TaMnAl2 (P4/mmm) by HSE06 (remark: doubtful: it relaxed to a cell whose proportions differ from the given one's by over 8%; without LO-TO splitting) -> highest zone-center phonon 283 cm-1
strontium aluminum oxide Sr3Al2O6 (I4/mmm) by SevenNet-0 (machine-learned potential) (remark: without LO-TO splitting) -> highest zone-center phonon 703 cm-1
BiTl2FeO6 (R3) by MACE-MPA-0 (machine-learned potential) (remark: not the ground state; without LO-TO splitting) -> highest zone-center phonon 487 cm-1
Ag3SO4F (P-43m) by SevenNet-0 (machine-learned potential) (remark: without LO-TO splitting) -> highest zone-center phonon 965 cm-1
C12H11Cl3CoN6 (P-1), pressure: 2 GPa by rVV10 (remark: without LO-TO splitting) -> highest zone-center phonon 3211 cm-1
Li2MgSiS4 (I-42m) by PBEsol (remark: without LO-TO splitting) -> highest zone-center phonon 526 cm-1
MgGeO3 (Pbca), -0.75% biaxial strain in the (001) plane by HSE06 (remark: without LO-TO splitting) -> highest zone-center phonon 934 cm-1 [observed: unstrained MgGeO3 (Pbca): highest zone-centre phonon = 903 cm⁻¹ (powder, micro-Raman spectroscopy)]
Nb-Al compound NbAl4 (I4/m) by HSE06 (remark: without LO-TO splitting) -> highest zone-center phonon 337 cm-1
MnTiMoCo (P4mm) by PET-OMat-S (machine-learned potential) (remark: without LO-TO splitting) -> highest zone-center phonon 285 cm-1
Pt-Zn-Al compound Pt4Zn3Al (I4/mmm) by HSE06 (remark: without LO-TO splitting) -> highest zone-center phonon 305 cm-1
Mn3FePd4 (P4/mmm) by PET-OMat-S (machine-learned potential) (remark: not the ground state; without LO-TO splitting) -> highest zone-center phonon 225 cm-1
Li4UO5 (I4/m) by HSE06 (remark: without LO-TO splitting) -> highest zone-center phonon 753 cm-1
CO2 (R-3c), pressure: 2 GPa by rVV10 (remark: without LO-TO splitting) -> highest zone-center phonon 2324 cm-1 [observed: CO2 (alpha-CO2 (cubic), Pa-3): highest zone-centre phonon = 2344 cm⁻¹ (film, 65 K, infrared transmission spectroscopy)]
Mg-Cu-Sn compound MgCuSn2 (Cmcm) by PET-OMat-S (machine-learned potential) (remark: without LO-TO splitting) -> highest zone-center phonon 159 cm-1
manganese platinum germanide MnPtGe (P63/mmc) by LDA (remark: without LO-TO splitting) -> highest zone-center phonon 244 cm-1
V4Au (Fmmm) by PET-OMat-S (machine-learned potential) (remark: without LO-TO splitting) -> highest zone-center phonon 264 cm-1
Sc3AlO (Pm-3m) by PBEsol (remark: without LO-TO splitting) -> highest zone-center phonon 508 cm-1
Mg-Ir-Pt-Al compound Mg4IrPtAl2 (P-6m2) by PET-OMAD-S (machine-learned potential) (remark: without LO-TO splitting) -> highest zone-center phonon 345 cm-1
TiTa4Mo (F-43m) by HSE06 (remark: without LO-TO splitting) -> highest zone-center phonon 284 cm-1
gold aluminum selenide AuAlSe2 (I-42d) by PET-MAD-S 1.6 (machine-learned potential) (remark: without LO-TO splitting) -> highest zone-center phonon 346 cm-1
rubidium lithium selenide RbLiSe (P4/nmm), uniaxial strain ε = +2.4% along [100] by PBEsol (remark: without LO-TO splitting) -> highest zone-center phonon 352 cm-1
Pd2AuSn (Pmmm) by PET-MAD-S 1.6 (machine-learned potential) (remark: without LO-TO splitting) -> highest zone-center phonon 172 cm-1
La3Pd2 (I4/mmm) by PBEsol (remark: without LO-TO splitting) -> highest zone-center phonon 114 cm-1
Mn-Pt-Co-Al compound MnPtCoAl (F-43m) by HSE06 (remark: without LO-TO splitting) -> highest zone-center phonon 291 cm-1